Calculations on Mn4Fe5Co [P4mm] with r2SCAN meta-GGA yield a maximum local magnetic moment of 3.71 μ_B, a J_s of 0.00 T and a spin polarization ratio at the Fermi energy (absolute value) of 0.0 %. Calculations on L12 Pt3Pb [Pm-3m] with DFT (PBE) yield a V/N of 18 Å3/atom. Measurements on it find a volume of 16.71 Å³/atom (diffraction). With r2SCAN meta-GGA, we obtain for TiTa2O6 [P42/mnm] an average potential for lithium uptake down to 0.05 V of 0.72 V, a gravimetric Li capacity (0.05 V lower cut-off) of 601 mAh/g and a ΔV/V_0 after Li uptake to a lower cutoff of 0.05 V of 82 %. Calculations on Eu(PF6)Cl [P4/nmm] with r2SCAN+rVV10 yield a V/N of 14 Å3/atom. With r2SCAN+U, we obtain for Fe2As2O7 [P1] a V/N of 12 Å3/atom. Calculations on Mn2MoCl7 [P1] (transition: Curie) with PBE+U linear response yield a paramagnetic Curie temperature θ_p from linear-response theory of -79 K. Calculations on Tl4Au5Te4 [C2/m] with r2SCAN+rVV10 yield a ρ of 10.17 g/cm^3, an energy of cohesion of 3.14 eV per atom and an electronic density of states at the Fermi level N(E_F) of 0.197 per eV per atom. Calculations on BiCdO2I [Amm2] with r2SCAN+D4 yield a ν of the most intense IR absorption of 292 cm⁻¹, an I_IR of the most intense line of 1544 km/mol per formula unit, a volume-normalized sum of all IR mode intensities of 34.11 km/mol per Å³ and an ω_max(Γ) without LO-TO splitting of 457 cm⁻¹. Calculations on SbAsTe4 [P21] with r2SCAN+rVV10 yield a computed bandgap energy of 0.0 eV. With r2SCAN linear response, we obtain for Rb2MnCl5 [P4/mmm] an energy width of the spin-wave dispersion from a linear-response (LR) calculation of 34 meV, a paramagnetic Curie temperature θ_p from linear-response theory of -237 K and a spin-wave velocity (linear response) of 25.3 km s⁻¹. Calculations on PbCl2-type barium chlorobromide [Pnma] with HSE06 hybrid DFT yield a computed bandgap energy of 5.7 eV. Calculations on KInMo2O8 [R-3] with r2SCAN meta-GGA yield a V/N of 16 Å3/atom. In experiments on KInMo2O8 (Pnma), the volume is 15.81 Å³/atom (diffraction). Calculations on α-NaFeO2-type SrHfN2 with an optimally tuned hybrid (PBE-based) yield a short-range HFX fraction α_SR (tuned) of 16.0 % and a ⟨r²⟩ − ⟨r⟩² of the Wannier function used for tuning of 2.03 Å². With r2SCAN meta-GGA, we obtain for Sc2CoBe2 [Immm] a shear modulus of 48 GPa and a Young's modulus E of 124 GPa. Calculations on Ca3Al2As4 [C2/c] with r2SCAN meta-GGA yield an E_form of -1.1 eV per atom. With r2SCAN meta-GGA, we obtain for Ta4PbAs3 [Pmm2] an E_form of -0.2 eV per atom.